Computed values

At the DFT-r2SCAN level, cubic NiRuBeSi (F-43m) shows a r2SCAN electron-phonon resistivity at 300 K in the lowest-resistivity direction of 12.35 μΩ-cm, a maximum-to-minimum directional resistivity ratio from the r²SCAN functional of 1, a Ziman resistivity ρe-ph at T = 77 K (r²SCAN) of 1.38 μΩ-cm, a temperature coefficient of the phonon-limited resistivity at 300 K of 0.40 % per K, a Drude momentum relaxation time at T = 300 K calculated with r²SCAN of 14.5 fs and an intraband plasma energy at the r2SCAN level of 5.23 eV.
At the r2SCAN+rVV10 level, orthorhombic ordered SnI1.5Br0.5 (Pmn21) shows a mass density of 5.21 g/cm³ and a cohesive energy (E_coh) of 2.71 eV atom⁻¹.
According to a learned potential, harmonic, on a structure that the potential relaxed and DFT didn't, orthorhombic LiV2H6 (Immm) (element: H) has a lowest Γ-point optical phonon frequency from a machine-learned potential (negative if imaginary) of 206 cm^-1, an ω_max(Γ) (MLIP, no LO-TO splitting) of 1480 cm^-1, a lowest phonon frequency at cell-doubling wavevectors from a machine-learning potential (negative if imaginary) of 138 cm^-1, a wavenumber of the largest imaginary mode from a machine-learned force field (written as negative, 0 if absent) of 0 cm^-1, a highest phonon frequency from a machine-learned interatomic potential of 1484 cm^-1 and an average phonon frequency from a machine-learning interatomic potential of 900 cm^-1.
According to DFT-r2SCAN, cubic CoCuAl2 (Fm-3m) has a maximum magnetic moment on an individual atom of 0.93 μB, a magnetic polarization J of 0.00 T, a modulus of the electron spin polarization P(EF) of 0.0 % and a FM stabilisation energy against the most favourable competing order of -42 meV per magnetic atom.
According to HSE06+D3, KAlGe2O6 (P-31m) has a calculated min. direct gap of 6.68 eV, a mass density of 3.87 g/cm³ and a decomposition energy (negative if stable) of 55 meV atom⁻¹.
At the DFT-r2SCAN level, orthorhombic silicon mononitride (Pbca) shows a net spin moment of 0.00 μB per atom.
At the DFT-r2SCAN level, monoclinic La2FePdO6 (C2/m) shows a volume of 12.6 Å³ per atom.
At the r2SCAN+rVV10 level, orthorhombic bismuth oxysulfide (Pnnm) shows an E_f of -1.11 eV atom⁻¹.
According to r2SCAN+rVV10, monoclinic NaGeBr3 (Cc) has a decomposition energy (negative if stable) of 19 meV atom⁻¹.
According to r2SCAN with spin-orbit coupling, rhombohedral Bi2InAlSe6 (R3m) has an energy gap from the r2SCAN meta-GGA with spin-orbit interaction of 0.41 eV.
According to DFT-r2SCAN, hexagonal Sc3Be2Si2As (P-6m2) has an electrical resistivity at 300 K of 23.9 μΩ-cm.
According to r2SCAN+rVV10, an upper bound, hexagonal Rb6HgS4 (P63mc) has a polar well depth of 41.8 meV atom⁻¹ and a barrier height ΔE for switching the polarization from +P to −P of 41.8 meV atom⁻¹.
At the DFT-r2SCAN level, NaBaCoH6 (P4/nmm) shows an electronic dielectric constant of 3.54, a min. optical phonon freq. (Γ point) of 67 cm^-1 and a maximum zone-center phonon frequency with LO-TO splitting of 1909 cm^-1.
According to r2SCAN+rVV10, hexagonal KHgSb (P63/mmc) has a volume of 33.4 Å³ per atom.
According to DFT-r2SCAN, cubic Cs3TlF6 (Fm-3m) has an E_f of -2.62 eV atom⁻¹.
At the DFT-r2SCAN level, trigonal BaLaAgCl6 (P3) shows an electronic dielectric constant of 3.62.
According to DFT-r2SCAN, orthorhombic lanthanum indate (Pnma) has an electronic dielectric constant of 4.48, a min. optical phonon freq. (Γ point) of 75 cm^-1 and a maximum zone-center phonon frequency with LO-TO splitting of 611 cm^-1.
At the DFT-r2SCAN level, La3O3(BO3) (Pmn21) shows an E_f of -3.38 eV atom⁻¹.
At the optB86b-vdW level, monoclinic Zr4HI5 (C2/m) shows a mass density of 6.12 g/cm³, a decomposition energy (negative if stable) of 129 meV atom⁻¹ and a DOS at EF of 0.65 per eV per atom.
According to PBE0, cubic Ca(OH)F (P213) has an E_f of -2.73 eV atom⁻¹.
According to DFT-HSE06, monoclinic NiCr2Se2S2 (C2/m) has an E_f of -0.88 eV atom⁻¹.
At the a calculation of masses (PBEsol's bands fitted to HSE06's, with spin-orbit coupling) level, hexagonal tungsten dioxide (P63/mmc) shows an assured Nv*K* for holes (HSE06) of 1.3 and an assured hole density-of-states effective mass (HSE06) of 0.54 m_0.
At the optB86b-vdW level, rhombohedral ThH2Br2 (R-3m) shows a volume of 19.4 Å³ per atom.
According to DFT-r2SCAN, tetragonal Nb9O21(PO4) (I-4) has a calculated Kane energy EP of the lowest direct interband transition of 0.04 eV.
At the DFT-r2SCAN level, tetragonal SrCd2In (I4/mcm) shows a mass density of 6.30 g/cm³, a decomposition energy (negative if stable) of 172 meV atom⁻¹, a cohesive energy (E_coh) of 1.83 eV atom⁻¹ and a DOS at EF of 0.61 per eV per atom.
At the DFT-r2SCAN level, LiPt2Be (Fm-3m) shows a mass density of 14.51 g/cm³, a decomposition energy (negative if stable) of 19 meV atom⁻¹, a cohesive energy (E_coh) of 4.91 eV atom⁻¹ and a DOS at EF of 0.22 per eV per atom.
At the DFT-r2SCAN level, tetragonal Sc2ZrN3 (P4/nmm) shows a volume of 11.6 Å³ per atom.
According to DFT-r2SCAN, ThCr2Si2-type BaNi2As2 has a root mean square Fermi velocity of 4.78 10⁵ m/s and an ωp,mid/ωp,min of 2.0.
At the r2SCAN, from the optical spectrum level, tetragonal CaB5As (P4mm) shows a Drude plasma frequency of 5.48 eV.
In experiments on Hg(IO3)2 (P21), the volume is 15.72 Å³/atom (diffraction). At the r2SCAN+rVV10 level, trigonal mercuric iodate (P-3) shows a volume of 13.9 Å³ per atom.
According to DFT-r2SCAN, tetragonal magnesium indium telluride (P-42m) has a calculated Kane energy EP of the lowest direct interband transition of 3.82 eV and a calculated optical absorption edge minus bandgap of 0.21 eV.
According to DFT-r2SCAN, monoclinic calcium hexafluorozirconate (P21/m) has a volume of 12.0 Å³ per atom.